We ran HSE06 on cadmium monoxide (CdO) (Fm-3m) and found that its theoretical band gap E<sub>g</sub> is 0.90 eV. When it is measured, the optical gap is 2.1 eV (mostly optical values, may exceed electronic gap).
We ran WC on CaCdO2 (R-3m) and found that its theoretical band gap E<sub>g</sub> is 1.82 eV. As measured, Cd0.5Ca0.5O (alloy, Fm-3m) has an optical gap of 2.83 eV.